DFT results

Task: estimate the PET-OMat-S (machine-learned potential) result for PdMnSbBi (space group #156) (-0.75% isotropic strain within the (0001) plane).
Answer: E_strain 0.628 meV/atom and ⟨σ∥⟩ (tension positive) -0.606 GPa

Q: What does PET-MAD-S 1.6 (machine-learned potential) give for SrSeO3 (space group P21/m)?
A: The G_VRH is 28.96 GPa, the polycrystalline Young's modulus (Hill) is 74.56 GPa, the ν (Hill average) is 0.287, the polycrystalline P-wave velocity is 4.566 km s⁻¹, the transverse wave speed cT in a polycrystalline solid is 2.495 km s⁻¹ and the θD from elastic constants is 333.6 K.

Q: What does HSE06 give for Sb6TeSe5 (space group P3m1) (remark: doubtful: the step to a band edge, which was taken from another method's bands, may not hold here)?
A: The calculated minimum direct band gap is 0.322 eV.

Q: What does PBEsol give for rock-salt zirconium(III) nitride (space group #225)?
A: The mean atomic volume is 11.8 Å3/atom.
As measured, ZrN (Fm-3m) has a volume of 11.99 Å³/atom (diffraction).

Q: What does PBE give for Ti2ZrTaSi4 (space group #6)?
A: The enthalpy of formation is -0.72 eV atom⁻¹.

Q: What does PBE give for InScN2 (space group #156) (-1% isotropic strain within the (0001) plane)?
A: The CBM effective mass is 0.22 m₀.

Task: estimate the LDA result for SbAlO3 (space group P4mm) (at 0.5 GPa).
Answer: calculated electronic band gap 0.98 eV

Q: What does PBE give for HoMn6S8 (space group #1)?
A: The enthalpy of formation is -1.02 eV atom⁻¹.

Task: estimate the PBE+D3 result for carbon dioxide (space group #180) (remark: doubtful: it includes the strain energy of another functional's geometry).
Answer: total energy with respect to the C2 structure 243.9 meV/atom

Task: estimate the PET-OMat-S (machine-learned potential) result for MgZnO2 (space group #166) (+1.5% isotropic strain within the (0001) plane).
Answer: mean atomic volume 10.1 Å3/atom

Task: estimate the LDA result for wurtzite CdTe (space group P63mc) (+1% biaxial strain in the (0001) plane).
Answer: calculated minimum direct band gap 0.687 eV
When CdTe (P63mc) is measured, the band gap is 1.47 eV (film, UV-Vis absorption).

Q: What does PBEsol give for Mg3Zn3SSe5 (space group #156)?
A: The enthalpy of formation is -0.94 eV atom⁻¹.

Q: What does GW (G₀W₀@PBE) give for cubic caesium lead triiodide (under 4 GPa pressure)?
A: The calculated electronic band gap is 1.55 eV.

Q: What does PET-OMAD-S (machine-learned potential) give for Ga2Al4As3Sb3 (space group Cm) (+0.75% biaxial strain in the (100) plane)?
A: The mean atomic volume is 25.9 Å3/atom.

Task: estimate the PBEsol result for cadmium metasilicate (space group #155).
Answer: enthalpy of formation -1.92 eV atom⁻¹
As measured, CdSiO3 (phase not stated) has a formation enthalpy of -1189 kJ/mol (298 K).

Q: What does PW91 give for InAlP2 (space group #115) (+0.8% isotropic strain within the (001) plane) (remark: without LO-TO splitting)?
A: The highest-frequency Γ mode without LO–TO splitting is 402 cm⁻¹.

Q: What does r²SCAN give for Co3Pt3Al2 (space group #69) (collinear AFM, moments changing sign from one (001) plane to the next)?
A: The mean atomic volume is 13.3 Å3/atom.

Task: estimate the SevenNet-0 (machine-learned potential) result for Sb2FeGaO6 (space group R3) (-3% biaxial strain in the (0001) plane).
Answer: mean atomic volume 12.3 Å3/atom

Task: estimate the revPBE result for PbZnS2 (space group #156).
Answer: lowest optical-branch frequency at the BZ center (negative for an imaginary mode) 31.86 cm⁻¹

Task: estimate the PBE result for calcite-type scandium orthoborate (space group #167) ((11-20) biaxial strain, ε∥ = +2%, ε⊥ = 0).
Answer: E_strain 8.091 meV/atom and ⟨σ∥⟩ (tension positive) 6.526 GPa

Task: estimate the PBEsol result for GaAlAs2 (space group #156) (using the GaAlP2 cell parameters) (remark: without LO-TO splitting).
Answer: highest-frequency Γ mode without LO–TO splitting 409 cm⁻¹

Q: What does AM05 give for Hf2Ti7 (space group Amm2) (+3% uniaxial strain along [100], other dimensions held)?
A: The N(E) within ~0.2 eV of EF is 0.984 states/eV per atom, the E_strain is 11.31 meV/atom and the σ_uniaxial (tensile > 0) is 6.851 GPa.

Q: What does PBE give for tantalum disilicide (space group #139)?
A: The N(E) within ~0.2 eV of EF is 0.280 states/eV per atom and the average Fermi velocity is 7.614 10⁵ m/s.

Task: estimate the PBEsol result for Mg2ZnO3 (space group #164) (+0.8% uniaxial deformation along [0001]).
Answer: lowest optical-branch frequency at the BZ center (negative for an imaginary mode) 134.4 cm⁻¹, relative permittivity εr (electronic contribution, averaged over directions) 3.805, directionally averaged long-wavelength refractive index 1.950 and double refraction (ne − no) -0.016